We ran TM on tetragonal In₅Ni₄Fe (P4/mmm) (remark: doubtful: it includes the strain energy of another functional's geometry) and found that its E_form is -0.10 eV per atom. When monoclinic C₁₄H₁₄Cl₂N₂O₄Pt (C2/c) is calculated with HSE06+D3, the theoretical bandgap is 3.32 eV. We ran DFT (PBEsol) on orthorhombic CoRu₃Hf₄ (Pmmm) and found that its DOS within ~0.2 eV of EF is 0.533 states/eV per atom, its DOS spin polarization near EF is 23.87 % and its maximum spin magnetic moment on a single atom is 0.577 μ_B. We ran PET-OMat-S+D3(BJ) (machine-learned potential) on orthorhombic Be₅STe₄ (Imm2) and found that its polycrystalline shear modulus in the Voigt-Reuss-Hill approximation is 44.57 GPa, its E_VRH is 109.2 GPa, its Poisson's ratio (Voigt–Reuss–Hill average) is 0.225, its isotropic aggregate VP is 5.072 km/s, its transverse acoustic velocity vT in polycrystalline form is 3.022 km/s and its Debye temperature from elastic constants is 367.0 K. When Ba6Re2N6O (R-3) (-1.6% biaxial strain in the (0001) plane) is calculated with PET-OMat-S (machine-learned potential), the E_strain is 4.703 meV/atom and the ⟨σ∥⟩ (tension positive) is -2.159 GPa. We ran AM05 on tetragonal AgNbGe₂ (P4/nmm) and found that its volume per atom is 16.5 Å^3/atom. When tetragonal GaNb₂ (I4/mmm) (using the Nb₂Sn cell parameters) is calculated with MS0, the theoretical bandgap is 0.00 eV. When monoclinic AsSe (arsenic monoselenide) (P2₁/c) (+2% uniaxial deformation along [010]) is calculated with r2SCAN+D3(BJ), the average electron effective mass is 0.61 m0. When tetragonal NaTaF₆ (sodium hexafluorotantalate) (P4₂/mcm) is calculated with r2SCAN0+SOC, the theoretical lowest direct band-gap energy E_dir is 9.645 eV. We ran DFT (PBEsol) on CrRhPd6 (P4/mmm) (remark: not the ground state; doubtful) and found that its elastic stiffness c13 is 166.8 GPa, its elastic stiffness c33 is 259.6 GPa, its elastic stiffness c44 is 108.5 GPa, its maximum spin magnetic moment on a single atom is 2.853 μ_B, its Poisson's ratio (Voigt–Reuss–Hill average) is 0.328 and its isotropic aggregate VP is 5.137 km/s. We ran DFT (LDA) on trigonal Sn₂TaSSe₅ (P3m1) and found that its DOS within ~0.2 eV of EF is 0.283 states/eV per atom. We ran PET-MAD-S 1.6 (machine-learned potential) on cubic AlCuBaH₆ (F4̄3m) and found that its lowest zone-centre optic mode frequency (negative when imaginary) is 59.47 cm⁻¹. We ran DFT (PBEsol) on triclinic AuRb₄I₂Cl (P1̄) and found that its E_form is -1.31 eV per atom. When tetragonal Li₅PO (P4/mmm) is calculated with DFT (LDA) (remark: doubtful: the cell is unstable against strain in DFT), the elastic stiffness c11 is 135.1 GPa, the elastic stiffness c12 is 19.49 GPa, the elastic stiffness c13 is 29.84 GPa, the elastic stiffness c33 is 106.4 GPa and the elastic stiffness c44 is -9.93 GPa. We ran DFT (LDA) on orthorhombic Zn₂CdSTe₂ (C222) (remark: doubtful: it includes the strain energy of another functional's geometry) and found that its E_form is -0.32 eV per atom. We ran PET-OMat-S (machine-learned potential) on trigonal Co₃MoSi₅ (P3m1) and found that its polycrystalline shear modulus in the Voigt-Reuss-Hill approximation is 78.00 GPa, its E_VRH is 201.2 GPa, its elastic stiffness c11 is 258.8 GPa, its elastic stiffness c12 is 99.14 GPa, its elastic stiffness c13 is 112.8 GPa and its elastic stiffness c33 is 267.5 GPa. We ran SevenNet-0 (machine-learned potential) on tetragonal Sc₂MgSiN₄ (I4̄2m) (using the MgGa₂SiN₄ cell parameters) and found that its polycrystalline shear modulus in the Voigt-Reuss-Hill approximation is 27.42 GPa, its E_VRH is 79.05 GPa, its elastic stiffness c11 is 281.7 GPa, its elastic stiffness c12 is 215.8 GPa, its elastic stiffness c13 is 231.2 GPa and its elastic stiffness c33 is 222.1 GPa. We ran DFT (r2SCAN) on orthorhombic InZr₄Hf (Cmmm) and found that its E_form is -0.15 eV per atom. When orthorhombic PtNb (Pnma) is calculated with DFT (PBEsol), the volume per atom is 16.2 Å^3/atom. When orthorhombic V₂SSe₃ (Pmm2) is calculated with rev-vdW-DF2, the net magnetic moment μ is 0.30 Bohr magnetons per atom. When tetragonal NiAgCo₂ (P4/mmm) is calculated with MACE-MPA-0 (machine-learned potential), the polycrystalline shear modulus in the Voigt-Reuss-Hill approximation is 72.20 GPa, the E_VRH is 189.0 GPa, the elastic stiffness c11 is 217.2 GPa, the elastic stiffness c12 is 154.9 GPa, the elastic stiffness c13 is 128.7 GPa and the elastic stiffness c33 is 226.8 GPa. We ran optB88-vdW on LaNi2S4 (I41/a) (spins alternating (001) planes) and found that its theoretical bandgap is 0.00 eV. We ran rVV10 on monoclinic C₇H₆N₂S₈ (C2) (remark: without LO-TO splitting) and found that its highest-frequency Γ mode without LO–TO splitting is 3152 cm⁻¹. When rhombohedral ScLuCs₂Se₄ (R3̄m) is calculated with DFT (PBEsol), the volume per atom is 29.0 Å^3/atom. We ran DFT (PBEsol) on SrPtGa2Si (I4mm) (at 7.5 GPa) and found that its volume per atom is 18.0 Å^3/atom. We ran PET-OMat-S (machine-learned potential) on orthorhombic Ni₅Zn (Cmmm) (-1.5% uniaxial deformation along [100]) and found that its volume per atom is 11.1 Å^3/atom. When rhombohedral HfInAlMgO₆ (R3) is calculated with MVS (remark: doubtful), the harmonic mean of the directional hole effective masses is 3.038 m0. We ran SCAN+rVV10 on monoclinic C₅RuSe₅ (C2/c) and found that its average electron effective mass is 3.06 m0. We ran PET-MAD-S 1.6 (machine-learned potential) on tetragonal Nb₄O₅ (P4₂/nmc) (-1.2% equibiaxial strain in (100)) and found that its volume per atom is 11.7 Å^3/atom. In experiments on unstrained Nb4O5 (P42/nmc), the volume is 11.83 Å³/atom (diffraction). When orthorhombic Mg₆Pb₂Se₄Te₃S (Fmm2) (-3% equibiaxial strain in (001)) is calculated with hybrid DFT (HSE06), the volume per atom is 30.6 Å^3/atom. When hexagonal In₂BiScO₆ (P6̄m2) is calculated with MGGAC, the theoretical lowest direct band-gap energy E_dir is 2.637 eV. When rhombohedral LuCsCl₂Br₂ (R3m) (at p = 2 GPa) is calculated with rev-vdW-DF2 (remark: doubtful), the average electron effective mass is 1.67 m0.